r²SCAN predicts that copper aluminum phosphide (CuAlP₄) [P2₁/c] has a volume per atom of 19.0 Å3/atom.
r²SCAN gives barium zinc aluminum silicide (Ba₈Zn₉Al₂Si₃₅) [R3] a shear modulus μ of 34 GPa and an E-modulus of 89 GPa.
r²SCAN predicts that Ba4CaGe2Bi [I4/mcm] (remark: the magnetic order is undecided) has a total magnetic moment per atom of 0.12 μB/atom.
Measurements on La2Ti2O7 (P21) find a volume of 12.65 Å³/atom (diffraction). HSE gives pyrochlore La₂Ti₂O₇ a volume per atom of 12.8 Å3/atom.
DD-r2SCANH with spin-orbit coupling gives rubidium aluminum titanium oxide (RbAlTi₃O₈) [Cm] a calculated energy band gap of 4.93 eV.
r²SCAN predicts that Sc2Ni2Pd7Zn7 [Cmmm] has a total magnetic moment per atom of 0.00 μB/atom.
Measurements on PbO2 (P42/mnm) find a volume of 13.87 Å³/atom (diffraction). r²SCAN gives lead oxide (PbO₂) [P-1] a volume per atom of 14.5 Å3/atom.
HSEsol gives AgIn₃As₂Se₂ [P-4m2] a volume per atom of 27.4 Å3/atom.
r2SCAN+rVV10 predicts that barium yttrium oxide (Ba₄Y₂O₅) [P4/mmm] has a formation energy from the elements of -2.79 eV atom⁻¹.
r²SCAN gives iron aluminum silicide (Fe₈Al₂Si) [C2/m] an incompressibility of 150 GPa.
r²SCAN gives Gd₂V₂O₂Se₃ [C2/m] a total magnetic moment per atom of 0.00 μB/atom.
r2SCAN+rVV10 gives magnesium mercury cadmium selenide (MgHg₂Cd₂Se₅) [I-4m2] a shear modulus μ of 14 GPa and an E-modulus of 39 GPa.
r²SCAN gives Pb2ZrO6 [Pbcn] a calculated energy band gap of 1.45 eV.
r²SCAN gives barium magnesium niobium oxide (Ba₃MgNb₃₂O₅₆) [P1] a formation energy from the elements of -2.75 eV atom⁻¹.
r²SCAN predicts that palladium beryllium silicide (Pd₄Be₃Si) [Fd-3m] has a volume per atom of 11.8 Å3/atom.
r²SCAN gives intermetallic YAl₄ [Imma] a volume per atom of 18.9 Å3/atom.
r²SCAN gives Nb [Pmma] a total magnetic moment per atom of 0.00 μB/atom.
r²SCAN gives Cu₂Si₂O₅ [P2₁] a volume per atom of 15.3 Å3/atom.
r2SCAN+rVV10 predicts that the (101) surface plane of yttrium gallium telluride (Y₅GaTe₅) [C2/m] has a workfunction of 3.92 eV.
the study of adsorption in HSE06 (starting from r2SCAN+rVV10's structures) gives the (21-30) surface plane of actinium iodide (AcI₃) [P6₃/mmc] an energy of adsorption of CO from the Heyd–Scuseria–Ernzerhof (HSE06) functional of -0.25 eV.
r²SCAN gives Ti2Fe3Zn [P-3m1] a mass density of 6.78 g/cm3, an energy above the convex hull of competing phases of 138 meV atom⁻¹, a cohesive energy of 4.24 eV atom⁻¹ and a total DOS at the Fermi energy of 0.47 per eV per atom.
r²SCAN predicts that the (151) surface plane of intermetallic Ni₂Pd₄Pt₃ [Cmmm] has a surface energy of 1.87 J/m2.
r2SCAN+rVV10 gives NaZr₂BTe₂ [P-3m1] a volume per atom of 22.2 Å3/atom.
r2SCAN+rVV10 gives the (2-10) surface plane of Sr₈Zn₄Ta₃SbO₂₀F₄ [P1] a surface energy of 1.19 J/m2.